DFT results

Calculations on NaYAg2Cl6 (R3) (at 6 GPa) with r2SCAN+rVV10 yield a calculated band gap Eg of 3.54 eV.
With MGGAC, we obtain for monoclinic Sn3CdMg2O6 (Cm) ([100]–[010] shear strain: +6.75%) an average electron effective mass of 0.30 m_e.
Calculations on CoPtNi2Al4 (I4mm) with PET-OMat-S (machine-learned potential) yield an E_f of -0.70 eV atom⁻¹.
Calculations on trigonal Al2LuYO6 (P-3m1) (ε = +2% along [1-100], all other strain components zero) with r²SCAN yield an average distance from each atom to its closest neighbor of 1.934 Å, a shortest Al nearest-neighbour distance of 1.814 Å and a maximum first-shell bond length around aluminum of 2.013 Å.
Calculations on monoclinic C14H14Cl2N2O4Pt (C2/c) (pressurized to 3 GPa) with r2SCAN+D3(BJ) yield a volume per atom of 9.2 Å^3/atom. In the lab, C14H14Cl2N2O4Pt (C2/c) at ambient pressure shows a volume of 10.99 Å³/atom (150 K, diffraction).
Calculations on Au (uniaxial strain ∥ [110]: +1.2%) with r2SCAN+D3(BJ) yield a density of states N(E) averaged over approximately EF ± 0.2 eV of 0.268 states/eV per atom and an average Fermi velocity of 14.32 10⁵ m/s.
Calculations on orthorhombic Fe5Si (Cmmm) with PBEsol yield a magnetic moment per atom of 1.46 μB per atom.
With r²SCAN, we obtain for rhombohedral IrCdF6 (R-3) (lattice fixed to that of HgIrF6) a bulk modulus B0 of 24 GPa.
With r2SCAN+rVV10, we obtain for orthorhombic TiZrSi3 (Cmmm) a density of states N(E) averaged over approximately EF ± 0.2 eV of 0.453 states/eV per atom.
Calculations on monoclinic Hg5S2SeTe2 (C2/m) with PBEsol yield a volume per atom of 23.7 Å^3/atom.
Calculations on Nb4Co4SiGe3 (P-43m) with r²SCAN yield an average electron effective mass of 0.25 m_e.
With PBEsol, we obtain for orthorhombic Cu2O (Imma) ((010) in-plane biaxial strain of +1%) a volume per atom of 12.7 Å^3/atom. Experiment gives unstrained Cu2O (Pn-3m) a volume of 12.96 Å³/atom (diffraction).